First-principles data

According to r2SCAN meta-GGA, monoclinic Ta<sub>4</sub>CN (space group C2/m) (remark: 84% if the elements aren't told apart) has a share of the equilibrium shape on its main form of face of 56 %.
At the HSE06 hybrid DFT level, tetragonal SnZn<sub>2</sub>S<sub>4</sub> (space group I-4) shows a calculated least direct gap of 2.63 eV, a calculated band gap with spin-orbit coupling of 2.61 eV, a density of 3.94 g/cm³ and an energy above competing phases of 40 meV/atom.
According to r2SCAN meta-GGA, Zr2InC MAX phase (space group P63/mmc) has a surface energy of the lowest termination of the easiest face of 1.25 J/m² and a work function of the lowest termination of the easiest face of 4.25 eV.
At the DFT (PBEsol) level, tetragonal U<sub>5</sub>O<sub>4</sub>S<sub>5</sub> (space group I4/mmm) shows a largest atomic moment of 1.90 μB, a magnetisation of 0.55 T, a size of the spin polarisation at Fermi level of 93 % and a lead of parallel spins over the best other order of 15 meV per magnetic atom.
According to r2SCAN meta-GGA, Ir2Ge3 (space group P63/mmc) has a shear modulus of 58 GPa and a Young's modulus of 156 GPa.
According to HSE06 hybrid DFT, triclinic TiAgF<sub>6</sub> (space group P-1) has a calculated band gap of 2.95 eV.
According to r²SCAN+rVV10, NiAs-type SnCu (space group P6<sub>3</sub>/mmc) has a density of 8.26 g/cm³, an energy above competing phases of -10 meV/atom, a cohesive energy of 3.82 eV/atom and a states at Fermi level of 0.31 per eV per atom.
According to r2SCAN meta-GGA, C15 ZrMo2 (space group Fd-3m) has a volume of 18.3 Å³/atom. Experimentally, it has a volume of 18.36 Å³/atom (diffraction).
According to HSE06 hybrid DFT, tetragonal HfGe<sub>2</sub>O<sub>6</sub> (space group P4<sub>2</sub>/mnm) has a volume of 10.4 Å³/atom.
According to r2SCAN meta-GGA, the melilite-type Be<sub>2</sub>Tm<sub>2</sub>GeO<sub>7</sub>(201) surface has a surface energy of 1.38 J/m2.
According to r2SCAN meta-GGA, cubic MgSc<sub>2</sub>Th (space group Fm-3m) (remark: the magnetic order is undecided) has a magnetic moment of 0.41 μB/atom.
According to HSE06 hybrid DFT, YInSe3 (space group Pnma) has a calculated least direct gap of 1.75 eV and a calculated band gap with spin-orbit coupling of 1.73 eV.
According to r2SCAN meta-GGA, monoclinic Rb<sub>3</sub>BAs<sub>2</sub> (space group C2/c) has a bulk modulus of 17 GPa.
At the HSE06 hybrid DFT level, rhombohedral Al<sub>3</sub>O<sub>7</sub>P (space group R3m) (remark: or more) shows a least vertical distance from the electrons' band to the next, near its edge, in HSE06 of 3 eV.
According to r2SCAN meta-GGA, the orthorhombic V<sub>3</sub>AsO(130) surface (space group Cmcm) has a work function of 3.81 eV.
At the r2SCAN meta-GGA level, the wurtzite-stannite HgCu<sub>2</sub>GeS<sub>4</sub>(110) surface (space group Pmn2<sub>1</sub>) shows a surface energy of 0.26 J/m2.